First-principles data

Task: estimate the MACE-MPA-0 (machine-learned potential) result for AgCd2GaS4 [Pmn21].
Answer: volume 24.3 Å³/atom
Measurements on it find a volume of 23.30 Å³/atom (293 K, diffraction).

Task: estimate the DFT-PBEsol result for monoclinic FeCe2MgO6 [#12] (under an applied pressure of 6 GPa).
Answer: volume 11.2 Å³/atom

Task: estimate the CHGNet 0.3.0 (machine-learned potential) result for Heusler SnNi2Nb.
Answer: volume 14.9 Å³/atom
Experimentally, it has a volume of 14.58 Å³/atom (diffraction).

Task: estimate the MACE-MPA-0 (machine-learned potential) result for Rh4NiAgAl6 [C2/m].
Answer: volume 13.7 Å³/atom